Calculated properties

Ta substituting for Sn in SnOS (space group P213) (1 in 8) was studied in DFT (PBEsol), where its unit-cell edge length a equals 5.751 Å, its average distance from the impurity site to the 3 nearest atoms equals 1.944 Å and its volume change per atom equals 1.110 %. Within DFT (PBE), NiCu (space group Pm-3m) is found to have a unit-cell edge length a of 2.833 Å, a crystal density of 8.931 g cm⁻³, an average nearest-neighbor distance of 2.453 Å and a minimum distance between any two atoms of 2.453 Å. Within DFT (PBEsol), the point defect O$_\text{N}$ (site 2 of 2) in β-silicon nitride (space group P6$_3$/m, #176) (x_O = 6.25%) is found to have a unit-cell edge length a of 7.602 Å, a cell length c of 2.974 Å, an average distance from the impurity site to the 3 nearest atoms of 1.809 Å and a volume change per atom of 0.683 %. ordered IrGe$_{0.25}$Si$_{0.75}$ (space group Pmc2$_1$, #26) was studied in DFT (PBEsol) (remark: doubtful), where its unit-cell edge length a equals 3.321 Å. Within DFT (PBEsol), CaCd2Sb2 (space group P-3m1) is found to have a unit-cell edge length a of 4.642 Å and a cell length c of 7.495 Å. In the lab, CaCd2Sb2 (P-3m1) shows a = 4.649, c = 7.597 Å (diffraction). Within r2SCAN meta-GGA, ordered In$_{0.75}$Ga$_{0.25}$Te$_{0.5}$Se$_{0.5}$ (space group C2, #5) is found to have a unit-cell edge length a of 10.84 Å, a unit cell dimension b of 8.560 Å, a cell length c of 6.731 Å, a crystal density of 5.607 g cm⁻³, an average nearest-neighbor distance of 2.712 Å and a lattice parameter β (conventional cell) of 128.3 deg. Within DFT (PBE), the point defect As$_\text{N}$ (site 4 of 6) in In$_5$AlN$_6$ (space group P3m1, #156) (1 in every 24 substituted) is found to have a unit-cell edge length a of 3.531 Å, a cell length c of 17.33 Å, an average distance from the impurity site to the 4 nearest atoms of 2.486 Å and a volume change per atom of 2.807 %. MnP-type nickel monosilicide was studied in DFT (PBEsol), where its unit-cell edge length a equals 5.113 Å, its unit cell dimension b equals 3.355 Å, its cell length c equals 5.503 Å, its crystal density equals 6.106 g cm⁻³, its average nearest-neighbor distance equals 2.264 Å and its minimum distance between any two atoms equals 2.264 Å. When it is measured, a = 5.182, b = 3.334, c = 5.619 Å (powder X-ray diffraction, on the paper's own axes) and the density is 5.92 g/cm³ (orthorhombic, theoretical density). The point defect As$_\text{Ge}$ (next to 1 Ge and 3 Sn) in ordered Sn$_{0.25}$Si$_{0.25}$Ge$_{0.5}$ (space group P3m1, #156) (12.5% As doping, +2% biaxial strain in the (0001) plane) was studied in DFT-LDA, where its unit-cell edge length a equals 4.146 Å, its cell length c equals 6.667 Å, its average distance from the impurity site to the 4 nearest atoms equals 2.603 Å and its volume change per atom equals -0.538 %. Si$_7$C (space group P-43m, #215) was studied in DFT (PBE), where its unit-cell edge length a equals 5.201 Å. The point defect Se$_\text{As}$ (next to 3 Al and 1 Ga) in ordered Ga$_{0.6}$Al$_{0.4}$P$_{0.6}$As$_{0.4}$ (space group Cm, #8) (1 in every 6 substituted) was studied in DFT (PBE), where its unit-cell edge length a equals 13.19 Å, its unit cell dimension b equals 3.962 Å, its cell length c equals 9.702 Å, its average distance from the impurity site to the 4 nearest atoms equals 2.562 Å and its volume change per atom equals 0.432 %. Within DFT (PBE), the point defect Se$_\text{Te}$ (site 5 of 5) in ordered Mg$_{0.4}$Cd$_{0.6}$Te (space group P1, #1) (1 in every 15 substituted) is found to have a unit-cell edge length a of 4.632 Å, a unit cell dimension b of 4.632 Å, a cell length c of 19.06 Å, an average distance from the impurity site to the 4 nearest atoms of 2.716 Å and a volume change per atom of -1.294 %. The point defect Fe$_\text{Mn}$ (site 1 of 3) in Mn$_6$CuAlC$_2$ (space group P4/mmm, #123) (1 in every 24 substituted) was studied in DFT (PBEsol), where its unit-cell edge length a equals 3.765 Å, its cell length c equals 7.531 Å, its average distance from the impurity site to the 2 nearest atoms equals 1.866 Å and its volume change per atom equals -0.288 %. Within r2SCAN meta-GGA, BeTi (space group R-3m, #166) is found to have a unit-cell edge length a of 4.143 Å, a cell length c of 5.073 Å, a crystal density of 3.758 g cm⁻³, an average nearest-neighbor distance of 2.536 Å and a mean Be–neighbor distance (8 nearest neighbors) of 2.537 Å. The point defect Ga$_\text{Ge}$ (site 2 of 2) in Pt$_3$PdGe$_2$Si$_2$ (space group Pm, #6) (x_Ga = 25%) was studied in r2SCAN meta-GGA, where its unit-cell edge length a equals 5.658 Å, its unit cell dimension b equals 3.620 Å, its cell length c equals 6.107 Å, its average distance from the impurity site to the 8 nearest atoms equals 2.651 Å and its volume change per atom equals -0.616 %. Within DFT (PBEsol), the point defect Ga$_\text{Sn}$ in a sheet of tin(IV) selenide (1 in every 12 substituted) is found to have a unit-cell edge length a of 3.764 Å, an out-of-plane distance between the outermost atoms of 3.215 Å, an average distance from the impurity site to the 6 nearest atoms of 2.620 Å and a change in the in-plane area per atom of -1.788 %. NiTi2 (space group Fm-3m) was studied in DFT (PBEsol), where its unit-cell edge length a equals 5.768 Å. Within r2SCAN meta-GGA, Sc$_2$TaVO$_8$ (space group I-4, #82) is found to have a unit-cell edge length a of 4.935 Å, a cell length c of 10.53 Å, a crystal density of 5.823 g cm⁻³, an average nearest-neighbor distance of 1.868 Å and a mean Sc–neighbor distance (8 nearest neighbors) of 2.232 Å. Ga4TeSe2S (space group P3m1) was studied in PBE+D3(BJ), where its unit-cell edge length a equals 3.815 Å and its cell length c equals 15.82 Å. Within DFT (PBEsol), the point defect Al$_\text{Mg}$ in rutile magnesium fluoride (space group P4$_2$/mnm, #136) (1 in every 8 substituted) is found to have a unit-cell edge length a of 4.643 Å, a cell length c of 3.086 Å, an average distance from the impurity site to the 6 nearest atoms of 1.869 Å and a volume change per atom of 1.771 %. Within r2SCAN meta-GGA, NbMoN2 (space group P-6m2) is found to have a unit-cell edge length a of 2.940 Å and a cell length c of 5.529 Å. Within r2SCAN meta-GGA, B substituting for C (site 3 of 3) in Sn5SiC6 (space group P31m) (1 in 18) is found to have a unit-cell edge length a of 6.039 Å, a cell length c of 5.729 Å, an average distance from the impurity site to the 4 nearest atoms of 2.181 Å and a volume change per atom of 0.815 %. Within DFT (PBE), the point defect W$_\text{Nb}$ in niobium arsenide (space group P-6m2, #187) (1 in every 18 substituted) is found to have a unit-cell edge length a of 3.420 Å, a cell length c of 3.478 Å, an average distance from the impurity site to the 6 nearest atoms of 2.608 Å and a volume change per atom of -0.436 %. Within r2SCAN+D3(BJ), the point defect Nb$_\text{Mo}$ (next to 3 S and 3 Se) in ordered MoS$_{0.5}$Se$_{1.5}$ (space group P-3m1, #164) (1 in every 12 substituted) is found to have a unit-cell edge length a of 3.285 Å, a cell length c of 25.55 Å, an average distance from the impurity site to the 6 nearest atoms of 2.506 Å and a volume change per atom of 0.560 %.